We ran PET-OMAD-S (machine-learned potential) on cotunnite PbCl2 [#62] and found that its volume is 26 Å³/atom. Experiment gives PbCl2 (Pnma) a volume of 25.91 Å³/atom (diffraction).
When the (010) surface of GeO2 [Cc] (4.5 Å film) is calculated with DFT-r2SCAN, the electron affinity is 4.5 eV.
We ran WC on Na5HCl4 [#139] and found that its energy of formation is -1.6 eV/atom.
We ran MACE-MPA-0 (machine-learned potential) on neutral V_O (site 1 of 3) in La2Ti2O7 [#12] (relative to the pure elements, supercell of 33 atoms) and found that its defect formation energy is 6.3 eV.